DFT results

Formula  Symmetry  System  measured  Functional  Result
CsW<sub>3</sub>O<sub>9</sub>  #191  -0.5% uniaxial strain along [0001]  -  DFT (PBEsol)  average strain perpendicular to the loading direction 0.040 %
beta-Sn  #141  -  -  DFT (PBE)  density of states N(E) averaged over approximately E<sub>F</sub> ± 0.2 eV 0.495 states/eV per atom; mean Fermi speed 12.45 10⁵ m/s
Pd  Fm-3m  -  C44 = 71.6 GPa (single crystal, 298 K), Poisson's ratio = 0.39 (fcc), longitudinal speed of sound = 4.68 km/s (polycrystal), transverse speed of sound = 1900 m/s, or 1.9 km/s (fcc), Debye temperature = 275 K  AM05  elastic constant C<sub>44</sub> 81.26 GPa; ν (Hill average) 0.377; longitudinal sound speed in the polycrystalline material 4.810 km s⁻¹; polycrystalline transverse sound velocity 2.138 km s⁻¹; θ<sub>D</sub>^el 294.2 K
ordered Ga<sub>0.75</sub>Al<sub>0.25</sub>P<sub>0.875</sub>As<sub>0.125</sub>  #156  -  -  rSCAN  harmonic mean of the directional hole effective masses 0.346 m₀